DFT results

tetragonal rutile O2Sn, vanadium on the Sn site by the study of a defect (r2SCAN, along one configuration coordinate) => full width at half-maximum (FWHM) of the defect-related PL band at room temperature 0.56 eV, total Huang-Rhys (HR) factor of the defect centre 9.4
Hg2SiTe4 in I-4, #82 by r2SCAN+rVV10 => magnetization M 0.00 μ_B/atom
K2CeTe3O12 in R-3m by r2SCAN meta-GGA => cell volume per atom 16.2 Å³ per atom
Ba15GeHf16O48 in R3m, #160 by DFT (PBEsol) => formation energy -3.36 eV atom⁻¹
KLaNaO5Ta in P4/nmm, #129 by r2SCAN meta-GGA => cell volume per atom 15.5 Å³ per atom
Bi4InS7(0 0 1) slab in Cm, #8 by learned potential, on a structure that it relaxed and DFT didn't => ΔE_O* (MLFF energy and relaxation, not DFT-relaxed) 0.56 eV
BiNbO4 in Cmc21, #36 by r2SCAN meta-GGA => cell volume per atom 13.9 Å³ per atom [measured: BiNbO4 (P-1): volume = 13.55 Å³/atom (diffraction)]
Ni6CuAl in P4/mmm by r2SCAN meta-GGA => shear modulus 89 GPa, Young's modulus of elasticity 233 GPa
B2Fe2Y in I4/mmm, #139 by r2SCAN meta-GGA (remark: the magnetic order is undecided) => magnetization M 0.59 μ_B/atom
AsSc6Se5 in C2/m, #12 by DFT (PBEsol) => magnetization M 0.00 μ_B/atom
BFe2Ni(1 0 1) slab in Pnma, #62 by r2SCAN meta-GGA => adsorption energy E_ads of O at the r2SCAN level -1.386 eV
BaGaN in C2/m, #12 by r2SCAN meta-GGA => formation energy -0.63 eV atom⁻¹